cubic lanthanum aluminate in Pm3̄m by mBJ -> reflectivity at 589 nm 12.35 %, optical constant n at 589 nm 2.084, extinction coefficient at 589 nm 0.000, optical constant n at 193 nm 2.308, extinction coefficient at 193 nm 0.384 [observed: LaAlO3 (R-3c): refractive index 2 (at 1240 nm, spectroscopic ellipsometry)]
Ni₂In in Cmcm, -1.5% strain applied along the [100] axis by GGA-PBEsol -> reflectivity at 589 nm 53.73 %, optical constant n at 589 nm 1.900, extinction coefficient at 589 nm 2.831, optical constant n at 193 nm 1.311, extinction coefficient at 193 nm 2.275
NbWPd₈ in P4/m by TM -> reflectivity at 589 nm 63.37 %, optical constant n at 589 nm 4.744, extinction coefficient at 589 nm 4.338, optical constant n at 193 nm 0.869, extinction coefficient at 193 nm 2.014
NdGaO₃ (neodymium gallate) in Pm3̄m by GGA-PBEsol -> reflectivity at 589 nm 17.43 %, optical constant n at 589 nm 2.352, extinction coefficient at 589 nm 0.398, optical constant n at 193 nm 2.795, extinction coefficient at 193 nm 1.004